Simulation summary

YB2C in No. 55 was studied in HSE12s, where its calculated band gap equals 0.00 eV.
Within HSE, the (11-20) surface of RbEuS2 in R-3m (6.2 Å film) (remark: doubtful) is found to have a calculated band gap of 0.88 eV.
The (101) surface of Sc2HfRu3 in P4/mmm (9.1 Å film) was studied in rev-vdW-DF2, where its calculated band gap equals 0.00 eV.
Within HSE, a NbRhAu(110) slab in No. 107 (9.5 Å film) is found to have a calculated band gap of 0.00 eV.
Within PBEsol+U, the (100) surface of TiRuO3 in P21/m (10.4 Å film) is found to have a calculated band gap of 0.24 eV.
Within HSE, a (001) film of Au2Ag8Zn (about 12 Å thick (on the ordered crystal's own axes), with Cu for the outermost Ag) is found to have a calculated band gap of 0.00 eV.
Within HSEsol, a Ni2As(111) slab in No. 225 (15.6 Å film) is found to have a calculated band gap of 0.00 eV.
Mg5Pt6Al in Immm was studied in HSE, where its calculated band gap equals 0.00 eV.
In2Si2O7 in Fd-3m was studied in TASK, where its calculated band gap equals 3.55 eV.
The (100) surface of Pb3Sn2S4Se in I4mm (8.3 Å film) was studied in r²SCAN (remark: doubtful: the cells may differ in a second way, such as a distortion that only some of them made, so their differences needn't come from the stated change), where its calculated band gap equals 1.21 eV.
Within HSE, a (100) film of Al2BP3 (about 7 Å thick (on the ordered crystal's own axes), with Sb for the outermost P) is found to have a calculated band gap of 0.84 eV.
Within HSE, the (100) surface of LaScRhSi2 in I-4m2 (6.2 Å film) is found to have a calculated band gap of 0.00 eV.
Within HSE, a TeSe(100) slab in No. 19 (9.5 Å film) is found to have a calculated band gap of 0.65 eV. Experimentally, bulk Se0.5Te0.5 (alloy, P3121) has an optical gap of 0.75 eV (approximate, nominal composition, optical absorption).
CoPTe in Pbca was studied in WC, where its calculated band gap equals 0.27 eV.
Within HSE, Mn8Ga3Ge in Amm2 is found to have a calculated band gap of 0.00 eV.
Within optB88-vdW, a Hf2RuAu6(001) slab in No. 12 (12.4 Å film) is found to have a calculated band gap of 0.00 eV.
Within sX-LDA, ordered AlP0.2As0.2Sb0.6 in No. 44 is found to have a calculated band gap of 1.26 eV.
A free-standing 2D crystal of ZrSnSe4 in No. 11 (2 layers) was studied in DFT-LDA, where its calculated band gap equals 0.60 eV.
an Ag2Se(010) slab in No. 62 (4.8 Å film) was studied in HSE, where its calculated band gap equals 2.90 eV. As measured, bulk Ag2Se (phase not stated) has a band gap of 0.15 eV (298 K, direct).
Within HSE, a Cs2MoOCl5(100) slab in No. 107 (14.3 Å film) is found to have a calculated band gap of 2.62 eV.
Within r2SCAN+rVV10, ordered W0.5Mo0.5S0.25Te1.75 in No. 8 is found to have a calculated band gap of 0.66 eV.
A (001) thin film of AgFeO2 (about 10 Å thick (on the ordered crystal's own axes)) was studied in HSE (remark: doubtful: the run may have ended in a false, metastable or unconverged electronic or spin state), where its calculated band gap equals 2.18 eV.
Within WC, RbKNaSb in No. 216 is found to have a calculated band gap of 0.66 eV.
Ti10B3C3Si4 in No. 10 was studied in vdW-DF-cx, where its calculated band gap equals 0.00 eV.
an AgCu4(001) slab in No. 12 (12.4 Å film) was studied in r²SCAN, where its calculated band gap equals 0.00 eV.
Within GGA-PBEsol, Cu2HgPbSe4 in No. 38 is found to have a calculated band gap of 0.00 eV.
Within rMS-RPBEl, a CrIr3(311) slab in No. 221 (6.8 Å film) is found to have a calculated band gap of 0.00 eV.
chalcopyrite MgSiP2 in I-42d was studied in B3LYP, where its calculated band gap equals 2.76 eV. As measured, it has a band gap of 2.34 eV (chalcopyrite, UV-vis-NIR transmittance).
Within DD-r2SCANH, pyrochlore Lu2Ti2O7 is found to have a calculated band gap of 4.58 eV.
a Ta3Se4(0001) slab in No. 176 (8.5 Å film) was studied in HSE, where its calculated band gap equals 0.00 eV.
Within PBEsol+D3(BJ), a free-standing 2D crystal of InSe3 in No. 1 (2 layers) is found to have a calculated band gap of 0.65 eV.
CdZn4SeTe4 in Imm2 was studied in HSE, where its calculated band gap equals 1.90 eV.